Simulation summary

Compound  Symmetry  Theory  Mean atomic volume [A^3/atom]  expt.
C15 Pt2Na  Fd-3m  PET-MAD-S 1.6 (machine-learned potential)  17.6  volume = 17.45 Å³/atom (diffraction)
CdSr2O3  Immm  r2SCAN  15.7  -
Mg3S2Se  Immm  r2SCAN  18.6  -
ordered ZnS0.75Se0.25  P-4m2  r2SCAN  20.3  -